PBE run on Ge3SSe2 in P-3m1 finished: formation energy = -0.2 eV per atom
PET-OMat-S (machine-learned potential) run on PdPtSi in I-4m2, tetragonal (remark: doubtful) finished: shear modulus (Hill average) = 34.53 GPa, Young's modulus (Hill average) = 97.11 GPa, elastic constant C11 = 224.3 GPa, elastic constant C12 = 136.2 GPa, elastic constant C13 = 155.7 GPa, elastic constant C33 = 208.1 GPa
LDA run on Co in Fm-3m, cubic finished: bulk modulus = 262 GPa [experiment: bulk modulus = 187 GPa (fcc)]
PBE run on ZrNb2N3 in Immm, +1.2% biaxial strain in the (100) plane finished: volume = 11 Å³ per atom
PBEsol run on ordered Ge0.5Si0.5O2 in C2, monoclinic finished: mean electron effective mass = 0.57 electron masses
MACE-MPA-0 (machine-learned potential) run on AuCuIn in P3m1, trigonal finished: elastic constant C11 = 131.4 GPa, elastic constant C12 = 84.28 GPa, elastic constant C13 = 61.32 GPa, elastic constant C33 = 52.61 GPa, elastic constant C44 = -0.05 GPa
MACE-MPA-0 (machine-learned potential) run on AsFHg2 in R3m, rhombohedral, 10 GPa finished: volume = 17 Å³ per atom
SevenNet-0 (machine-learned potential) run on Li2O6PTa in R3, rhombohedral finished: shear modulus (Hill average) = 110.5 GPa, Young's modulus (Hill average) = 273.4 GPa, elastic constant C11 = 301.4 GPa, elastic constant C12 = 72.77 GPa, elastic constant C13 = 123.9 GPa, elastic constant C33 = 330.2 GPa
PBEsol run on rhombohedral AgSbTe2 finished: resistivity times mean free path, ρλ (in the basal plane) = 23.36 10⁻¹⁶ Ω m², resistivity times mean free path, ρλ (along c) = 22.42 10⁻¹⁶ Ω m²
SCAN run on NiPdPt2Si4 in Pm, monoclinic (remark: doubtful: it includes the strain energy of another functional's geometry) finished: formation energy = -0.7 eV per atom
PBEsol run on mu-Co7Ta6 finished: lattice constant a = 4.800 Å, lattice constant c = 25.83 Å, density = 14.48 g/cm³, mean distance to the nearest neighbour = 2.496 Å, shortest distance from Ta to its first shell of neighbours = 2.608 Å, longest distance from Ta to its first shell of neighbours = 3.097 Å
SevenNet-0 (machine-learned potential) run on BaO6PbSn2 in P4/mmm, tetragonal, under uniaxial strain of -0.5% in the [001] direction finished: energy relative to the unstrained cell = 0.248 meV/atom, uniaxial stress, positive in tension = -1.114 GPa
vdW-DF2 run on SnGeO4 in P21/c, +1% biaxial strain in the (001) plane finished: volume = 12 Å³ per atom
GFN1-xTB (tight binding) run on MoSSe in P-3m1, trigonal (remark: doubtful: it relaxed to a cell whose proportions differ from the given one's by over 8%) finished: computed band gap = 1.0 eV [experiment: MoSSe (Janus 1H monolayer, P3m1): optical gap = 1.75 eV (monolayer, 77 K, photoluminescence)]
Stillinger-Weber (force field) run on ordered Cd0.25Zn0.75S0.5Se0.5 in P3m1, trigonal, under uniaxial strain of -1.2% in the [1-100] direction finished: volume = 22 Å³ per atom
PBE run on ordered Sn0.125Si0.375Ge0.5 in Amm2, orthorhombic, -1% (001) biaxial strain (remark: without LO-TO splitting) finished: highest zone-center phonon frequency = 386 cm⁻¹
PBE0 run on Al2InSb3 in I-4m2, tetragonal, fixed GaAl2Sb3 cell finished: computed smallest direct gap = 2.277 eV
HSE06 run on zinc-blende CSi, +2% (111) biaxial strain finished: computed band gap = 2.3 eV [experiment: unstrained CSi (beta, F-43m): band gap = 2.4 eV]
HSE06@PBE run on ordered SnHfS3.5Se0.5 in P3m1, trigonal finished: computed band gap = 1.3 eV
PET-OMAD-S+D3(BJ) (machine-learned potential) run on CuPt-ordered InP0.5As0.5 (remark: without LO-TO splitting) finished: highest zone-center phonon frequency = 317 cm⁻¹
MEAM (force field) run on PdCo in R-3m, -2.25% biaxial strain in the (0001) plane (remark: not the ground state) finished: volume = 13 Å³ per atom
PBEsol run on ordered Hf0.5Zr0.5Pt2 in F-43m, cubic finished: density = 17.11 g/cm³, mean distance to the nearest neighbour = 2.772 Å, lattice constant a = 7.414 Å, mean distance from the Hf site to its 16 nearest neighbours = 3.108 Å
PET-MAD-S 1.6 (machine-learned potential) run on tetragonal BaO3Ti, -3.6% (001) biaxial strain finished: volume = 13 Å³ per atom [experiment: unstrained BaO3Ti (P4mm): volume = 12.86 Å³/atom (diffraction)]
rSCAN run on MgGe2TiO5 in P3m1 finished: computed smallest direct gap = 0.442 eV
vdW-DF-cx run on ReS8W3 in P-6m2, hexagonal finished: density of states within about 0.4 eV of the Fermi level = 0.249 states/eV per atom
revTPSS run on MnNi in R-3m, rhombohedral (remark: doubtful) finished: density of states within about 0.2 eV of the Fermi level = 1.609 states/eV per atom, mean Fermi velocity = 2.846 10⁵ m/s
GW (G₀W₀@LDA) run on N2SiZn in P3m1, trigonal, under uniaxial strain of +0.5% in the [0001] direction finished: computed smallest direct gap = 2.006 eV
PBEsol run on CoNi2PtSi4 in Pm, monoclinic, under uniaxial strain of -0.8% in the [100] direction finished: density of states within about 0.2 eV of the Fermi level = 0.278 states/eV per atom, energy relative to the unstrained cell = 0.270 meV/atom, uniaxial stress, positive in tension = -1.185 GPa
HSE06@PBE run on TeZn, -0.5% (001) biaxial strain finished: computed smallest direct gap = 1.920 eV [experiment: unstrained TeZn (F-43m): band gap = 2.26 eV (bulk)]
GW (G₀W₀@PBE) run on SiGe in P3m1, +1% uniaxial strain along [0001] finished: computed band gap = 0.8 eV [experiment: Si0.5Ge0.5 (alloy, amorphous): optical gap = 1.45 eV (film, hydrogenated a-Si,Ge:H, about 50 at.% Ge, glow discharge, Tauc plot)]
r2SCAN run on SSeZr, sheet, in-plane ε_xx = ε_yy = +3% finished: mean distance to the nearest neighbour = 2.637 Å, height between the outermost atoms = 2.889 Å, shortest distance from Zr to its first shell of neighbours = 2.593 Å, longest distance from Zr to its first shell of neighbours = 2.725 Å
MACE-MPA-0 (machine-learned potential) run on Pt4SiGe3 in Pm finished: shear modulus (Hill average) = 48.21 GPa, Young's modulus (Hill average) = 131.1 GPa